## GeSi2C2Sn in P3m1
PBE+D3(BJ) results
electronic DOS in a window of about ±0.2 eV centered on the Fermi energy: 0.126 states/eV per atom

## IrMo$_2$Al in P4/mmm, tetragonal
PBEsol results
electronic DOS in a window of about ±0.2 eV centered on the Fermi energy: 0.689 states/eV per atom
Fermi velocity averaged over the Fermi surface: 2.766 10⁵ m/s
isotropic shear modulus μ (Hill approximation): 109.7 GPa
Young's modulus (Voigt–Reuss–Hill average): 286.3 GPa
C11: 475.0 GPa
C12: 108.0 GPa

## MgCu2 in I4/mmm
r²SCAN results
electronic DOS in a window of about ±0.2 eV centered on the Fermi energy: 0.319 states/eV per atom
Fermi velocity averaged over the Fermi surface: 10.41 10⁵ m/s

## GePb$_4$C$_4$Sn in Imm2, orthorhombic
PBE results
electronic DOS in a window of about ±0.2 eV centered on the Fermi energy: 0.152 states/eV per atom

## δ-TiH$_2$ in Fm$\bar{3}$m, cubic, -1.5% biaxial strain parallel to (110)
PBE results
electronic DOS in a window of about ±0.2 eV centered on the Fermi energy: 0.500 states/eV per atom
Fermi velocity averaged over the Fermi surface: 1.967 10⁵ m/s
E(ε) − E(0): -0.612 meV/atom
average in-plane stress (tensile positive): -0.533 GPa

## SnMoTe$_4$ in P3m1, trigonal
rVV10 results
electronic DOS in a window of about ±0.2 eV centered on the Fermi energy: 0.656 states/eV per atom

## MnFe$_3$Pt$_2$Pd$_2$ in Pmmm, orthorhombic
LDA results
electronic DOS in a window of about ±0.2 eV centered on the Fermi energy: 1.222 states/eV per atom
spin polarisation near the Fermi level: -34.65 %
largest on-site spin moment: 3.056 μ_B

## ScRuB in P$\bar{6}$2m, hexagonal
PBEsol results
electronic DOS in a window of about ±0.2 eV centered on the Fermi energy: 0.766 states/eV per atom

## Mn$_2$Fe$_2$N in Cmmm, orthorhombic, -2.25% axial strain along [001] at fixed cross-section
PBEsol results
remark: doubtful
electronic DOS in a window of about ±0.2 eV centered on the Fermi energy: 1.280 states/eV per atom
E(ε) − E(0): 4.111 meV/atom

## PbGa in I$\bar{4}$m2, tetragonal
r²SCAN results
electronic DOS in a window of about ±0.2 eV centered on the Fermi energy: 0.552 states/eV per atom
Fermi velocity averaged over the Fermi surface: 10.59 10⁵ m/s

## W$_2$MoGe$_3$Si$_3$ in Cm, monoclinic, -0.75% biaxial strain parallel to (001)
rev-vdW-DF2 results
electronic DOS in a window of about ±0.2 eV centered on the Fermi energy: 0.159 states/eV per atom

## Ti$_2$BiAlO$_6$ in P4/mmm, tetragonal
BLYP results
remark: doubtful
electronic DOS in a window of about ±0.2 eV centered on the Fermi energy: 0.080 states/eV per atom

## B1 TiC
PBEsol results
electronic DOS in a window of about ±0.2 eV centered on the Fermi energy: 0.151 states/eV per atom
Fermi velocity averaged over the Fermi surface: 5.561 10⁵ m/s
Young's modulus (Voigt–Reuss–Hill average): 462.3 GPa
C11: 557.2 GPa
C12: 121.3 GPa
C44: 174.7 GPa
lab value: Young's modulus 451 GPa (NaCl type, 298 K), C11 512 GPa (single crystal), C12 113 GPa, C44 177 GPa (single crystal)

## KLaSnNbO$_6$ in F$\bar{4}$3m, cubic, under an applied pressure of 2.5 GPa
PBE results
electronic DOS in a window of about ±0.2 eV centered on the Fermi energy: 0.648 states/eV per atom

## BaSrNiBiO6 in F-43m
PBE results
remark: doubtful
electronic DOS in a window of about ±0.2 eV centered on the Fermi energy: 0.240 states/eV per atom

## cubic LaCuO$_3$, starting from the Pm-3m structure
WC results
electronic DOS in a window of about ±0.2 eV centered on the Fermi energy: 0.226 states/eV per atom

## GaHg in P2$_1$3, cubic
rev-vdW-DF2 results
electronic DOS in a window of about ±0.2 eV centered on the Fermi energy: 0.446 states/eV per atom

## Ti$_4$CN$_3$ in R$\bar{3}$m, rhombohedral, (0001) plane strained biaxially by +1.5%, remaining dimensions unchanged
LDA results
electronic DOS in a window of about ±0.2 eV centered on the Fermi energy: 0.377 states/eV per atom

## CsCl-type YZn
PBE results
electronic DOS in a window of about ±0.2 eV centered on the Fermi energy: 1.134 states/eV per atom
Fermi velocity averaged over the Fermi surface: 3.024 10⁵ m/s
Drude ħω_p (rms average over x, y and z): 4.171 eV
orientationally averaged ρλ figure of merit: 10.91 10⁻¹⁶ Ω m²

## Ti$_6$InPb in P$\bar{6}$m2, hexagonal, -1% biaxial strain parallel to (11$\bar{2}$0)
LDA results
remark: doubtful
electronic DOS in a window of about ±0.2 eV centered on the Fermi energy: 0.878 states/eV per atom

## Ti$_4$VCN$_4$ in R3m, rhombohedral, -0.5% [0001] uniaxial strain
PBE results
electronic DOS in a window of about ±0.2 eV centered on the Fermi energy: 0.464 states/eV per atom
E(ε) − E(0): 0.354 meV/atom
longitudinal stress in uniaxial tension (+) or compression (−): -2.116 GPa

## HfNb$_4$N$_5$ in I4/mmm, tetragonal
PBE results
electronic DOS in a window of about ±0.2 eV centered on the Fermi energy: 0.375 states/eV per atom

## Ge2PbC3 in P3m1
r²SCAN+rVV10 results
electronic DOS in a window of about ±0.2 eV centered on the Fermi energy: 0.171 states/eV per atom

## TaMoN$_2$ in P$\bar{6}$m2, hexagonal, under an applied pressure of 2 GPa
BLYP results
electronic DOS in a window of about ±0.2 eV centered on the Fermi energy: 0.449 states/eV per atom

## TaSbS$_5$ in Amm2, orthorhombic
r²SCAN results
remark: doubtful
electronic DOS in a window of about ±0.2 eV centered on the Fermi energy: 0.182 states/eV per atom

## Sr$_2$TiNbO$_6$ in P4/mmm, tetragonal, +1% [100] uniaxial strain
PW91 results
electronic DOS in a window of about ±0.2 eV centered on the Fermi energy: 0.203 states/eV per atom

## TiNb$_2$CN$_2$ in Imm2, orthorhombic, +0.75% [001] uniaxial strain
PBEsol results
electronic DOS in a window of about ±0.2 eV centered on the Fermi energy: 0.347 states/eV per atom
E(ε) − E(0): 0.724 meV/atom
longitudinal stress in uniaxial tension (+) or compression (−): 2.997 GPa

## BaCrSb$_2$ in I4/mmm, tetragonal
PBE results
electronic DOS in a window of about ±0.2 eV centered on the Fermi energy: 0.756 states/eV per atom
largest on-site spin moment: 3.277 μ_B

## ZnGeAs2 in R3m
r²SCAN results
electronic DOS in a window of about ±0.2 eV centered on the Fermi energy: 0.127 states/eV per atom

## Zr$_3$VC$_4$ in Pm$\bar{3}$m, cubic, -2% biaxial strain parallel to (110)
PBE results
electronic DOS in a window of about ±0.2 eV centered on the Fermi energy: 0.341 states/eV per atom

## MgGeO$_2$I$_2$ in Pmm2, orthorhombic
PBE+D3(BJ) results
electronic DOS in a window of about ±0.2 eV centered on the Fermi energy: 0.369 states/eV per atom

## AuTlO$_2$ in R$\bar{3}$m, rhombohedral
PBEsol results
electronic DOS in a window of about ±0.2 eV centered on the Fermi energy: 0.325 states/eV per atom
Fermi velocity averaged over the Fermi surface: 3.263 10⁵ m/s